r²SCAN gives BiO₉W₃ [No. 63] a V/N of 14.0 Å^3/atom. r2SCAN+D4 predicts that C₆H₄O₄S₂ [No. 1] has a V/N of 12.1 Å^3/atom. r²SCAN gives GaLi₂Rh [No. 216] a V/N of 13.1 Å^3/atom. As measured, it has a volume of 13.72 Å³/atom (diffraction). r²SCAN predicts that Be₃Ru [No. 221] has a V/N of 9.4 Å^3/atom. r2SCAN+rVV10 gives AsMn₂NaTe [No. 99] a V/N of 26.0 Å^3/atom. HSEsol predicts that TlCdBr3 [Pnma] has a V/N of 29.3 Å^3/atom. In the lab, it shows a volume of 29.86 Å³/atom (diffraction). r²SCAN predicts that Br₃Li₆N [No. 14] has a V/N of 17.7 Å^3/atom. In the lab, Br3Li6N (Fm-3m) shows a volume of 17.59 Å³/atom (diffraction). r²SCAN predicts that HgAsO3 [P-31m] has a V/N of 15.7 Å^3/atom. r²SCAN predicts that NiZn11Ga2 [C2/m] has a V/N of 14.5 Å^3/atom. r²SCAN predicts that LaPtSb [No. 160] has a V/N of 27.2 Å^3/atom. rev-vdW-DF2 gives Cl₂Hg [No. 62] a V/N of 27.4 Å^3/atom. Experimentally, it has a volume of 27.37 Å³/atom (diffraction). r²SCAN gives GdLiO₂ [No. 62] a V/N of 12.9 Å^3/atom. HSEsol gives TlBiSe2 [R-3m] a V/N of 29.0 Å^3/atom. r2SCAN+U predicts that Mn₄O₂₆Pd₉ [No. 58] has a V/N of 10.1 Å^3/atom. r2SCAN+rVV10 predicts that Nb₄SiTe₄ [No. 139] has a V/N of 32.0 Å^3/atom. r²SCAN gives Te₄TiZr [No. 10] a V/N of 30.7 Å^3/atom. GGA-PBE predicts that hexagonal MoU₂ has a V/N of 18.4 Å^3/atom. r²SCAN gives Mg₂N₅NbTi₂ [No. 62] a V/N of 9.9 Å^3/atom. r²SCAN predicts that NiPI7 [P63] has a V/N of 44.3 Å^3/atom. r²SCAN predicts that Au₃LiSn₄ [No. 186] has a V/N of 22.9 Å^3/atom. In experiments on it, the volume is 22.36 Å³/atom (diffraction). GGA-PBEsol predicts that B₂ClLaO₄ [No. 2] has a V/N of 13.3 Å^3/atom. In experiments on it, the volume is 13.53 Å³/atom (diffraction). r²SCAN predicts that Heusler Cu₂InTi [No. 225] has a V/N of 14.9 Å^3/atom. When it is measured, the volume is 15.05 Å³/atom (diffraction). r2SCAN+rVV10 gives NbS₄W [No. 6] a V/N of 18.7 Å^3/atom. r2SCAN+rVV10 predicts that LaAs2 [P21/c] has a V/N of 25.1 Å^3/atom. When LaAs2 (Cc) is measured, the volume is 24.90 Å³/atom (295 K, diffraction). r²SCAN gives Al₂LaPt [No. 63] a V/N of 21.4 Å^3/atom. r²SCAN predicts that CuO₁₆Pt₁₁ [No. 111] has a V/N of 12.3 Å^3/atom. r²SCAN gives Au₃NaPt₂ [No. 191] a V/N of 19.5 Å^3/atom. GGA-PBE gives Ru2HfSi [Fm-3m] a V/N of 14.8 Å^3/atom. r2SCAN0 predicts that δ-AlLiO₂ has a V/N of 7.6 Å^3/atom. Measurements on AlLiO2 (P41212) find a volume of 10.52 Å³/atom (diffraction). r²SCAN gives MnO₄Ru [No. 109] a V/N of 9.9 Å^3/atom. HSE predicts that CsHf2Se6 [Immm] has a V/N of 26.5 Å^3/atom. r2SCAN+rVV10 predicts that AuLiS [No. 70] has a V/N of 18.6 Å^3/atom. In experiments on AuLiS (Fddd), the volume is 18.69 Å³/atom (153 K, diffraction).